Calculated properties

Crystal & Space group & System & measured & Functional & Remark & Result \\
\hline
trigonal Si$_{3}$CSn$_{2}$ & P3m1 & - & - & SCAN & doubtful: the average over energy may be far from the value at the Fermi level itself, and can even change the other way & density of states within about 0.2 eV of the Fermi level 0.099 states/eV per atom \\
tetragonal HfZr$_{3}$O$_{8}$ & P$\bar{4}$m2 & +1.5% biaxial strain in the (001) plane & - & PBE & - & computed smallest direct gap 3.928 eV \\
rhombohedral LuFe$_{2}$O$_{4}$ & R$\bar{3}$m & spins ferromagnetic & LuFe2O4 (R-3m): net moment 0.414 μB/atom (a saturated moment, from the magnetisation) & HSEsol & - & net magnetic moment 1.29 μB/atom \\
orthorhombic NbVO$_{4}$ & Pmn2$_{1}$ & +1.5% uniaxial strain along [010] & - & r2SCAN+rVV10 & - & density of states within about 0.4 eV of the Fermi level 0.357 states/eV per atom; spin polarisation near the Fermi level 81.64 %; largest spin moment on one atom 1.741 μB \\
monoclinic Li$_{2}$WO$_{3}$ & C2/c & - & - & PET-OMat-S (machine-learned potential) & doubtful: it relaxed to a cell whose proportions differ from the given one's by over 8% & bulk modulus 99 GPa \\
InS & C2/m & - & InS (orthorhombic, Pnnm): band gap 2.07 eV (4.2 K) & HSE06@PBE & - & computed band gap 1.39 eV \\
monoclinic TiTa$_{2}$IrCo$_{8}$ & Cm & - & - & PET-OMat-S (machine-learned potential) & - & formation energy -0.29 eV/atom \\
hexagonal NiB (nickel monoboride) & P6$_{3}$/mmc & +3% biaxial strain in the (0001) plane & - & PBEsol & without LO-TO splitting & highest zone-center phonon frequency 1178 cm-1 \\
hexagonal AgZn$_{3}$ & P$\bar{6}$m2 & - & - & optB88-vdW & - & volume 16.0 Å³/atom \\
α-LiH2N & I-4 & - & volume 8.15 Å³/atom (diffraction) & MACE-MPA-0 (machine-learned potential) & - & volume 8.4 Å³/atom \\
GeS & - & sheet, on the lattice of GeSe & - & MACE-MPA-0 (machine-learned potential) & doubtful: it relaxed to a cell whose proportions differ from the given one's by over 8%; without LO-TO splitting & highest zone-center phonon frequency 310 cm-1 \\
Cd3Sb2 & Pn-3m & - & - & PET-OMat-S (machine-learned potential) & - & lowest optical phonon at the zone centre (negative if imaginary) -37.80 cm⁻¹ \\
GeSb$_{2}$Se$_{4}$ & - & sheet, +0.75% biaxial strain in its plane & - & MS2 & doubtful & electron affinity 4.84 eV \\
tetragonal Ba$_{2}$FeNbO$_{6}$ (barium ferroniobate) & P4/mmm & at 7.5 GPa & - & PBEsol & - & net magnetic moment 0.33 μB/atom \\
rhombohedral BiSbSe$_{3}$ & R3m & - & - & PBE+D3(BJ) & - & volume 27.2 Å³/atom \\
orthorhombic Sc$_{2}$Ru$_{3}$Cu$_{3}$C$_{2}$ & Pmmm & - & - & revPBE & doubtful: it includes the strain energy of another functional's geometry & formation energy -0.07 eV/atom \\
tetragonal Ti$_{2}$BiAlO$_{6}$ & P4/mmm & at 7.5 GPa & - & r2SCAN & - & density of states within about 0.2 eV of the Fermi level 0.068 states/eV per atom \\
trigonal RuCoNiSi$_{6}$ & P3m1 & +1.5% biaxial strain in the (0001) plane & - & PBE & doubtful & energy relative to the unstrained cell 4.398 meV/atom \\
trigonal Zn$_{2}$PCl & P3m1 & -0.75% biaxial strain in the (0001) plane & - & PBE+D3(BJ) & - & strain normal to the (0001) plane 0.364 % \\
orthorhombic PbMnCl$_{6}$ & Pmma & - & - & r2SCAN & - & computed band gap 0.00 eV \\
In$_{6}$Se$_{5}$S & - & sheet & - & HSE06@PBE & doubtful & ionization energy 6.53 eV \\
rhombohedral GeSi$_{4}$C$_{5}$ & R3m & at 5 GPa & - & PBEsol & - & volume 10.7 Å³/atom \\
hexagonal Pd$_{2}$Ge & P6$_{3}$/mmc & on the lattice of Ni2Ge & - & TPSS & - & density of states within about 0.2 eV of the Fermi level 0.351 states/eV per atom \\
Li3NbS4 & P-43m & - & - & MACE-MPA-0 (machine-learned potential) & - & longitudinal speed of sound in a polycrystal 3.958 km/s; transverse speed of sound in a polycrystal 2.270 km/s; elastic Debye temperature 244.2 K \\
rhombohedral NaLiTa$_{2}$O$_{6}$ & R32 & +3% uniaxial strain along [1-100] & - & HSE06@PBE & - & computed smallest direct gap 4.728 eV \\
RbAlSiO4 & P63 & +1.5% uniaxial strain along [11-20] & - & PET-OMAD-S+D3(BJ) (machine-learned potential) & - & volume 14.8 Å³/atom \\
cubic Sr$_{2}$PbNbO$_{6}$ & Fm$\bar{3}$m & - & - & MS2 & - & density of states within about 0.2 eV of the Fermi level 0.182 states/eV per atom \\
trigonal YInN$_{2}$ & P3m1 & - & - & LDA & - & volume 16.1 Å³/atom \\
Cd2SeTe & R3m & - & - & MS2 & - & volume 31.3 Å³/atom \\
NbW2PdSi5 & Cm & on the lattice of NbW2GeSi5 & - & r2SCAN & - & density of states within about 0.2 eV of the Fermi level 0.446 states/eV per atom \\
ZrTi2N3 & Immm & -3% uniaxial strain along [010], other dimensions held & - & PBE & - & density of states within about 0.2 eV of the Fermi level 0.406 states/eV per atom; energy relative to the unstrained cell 17.93 meV/atom; uniaxial stress, positive in tension -18.76 GPa \\
body-centered tetragonal elemental gallium & - & - & Ga (Cmcm): volume 18.68 Å³/atom (257 K, diffraction) & PBE & - & volume 18.9 Å³/atom \\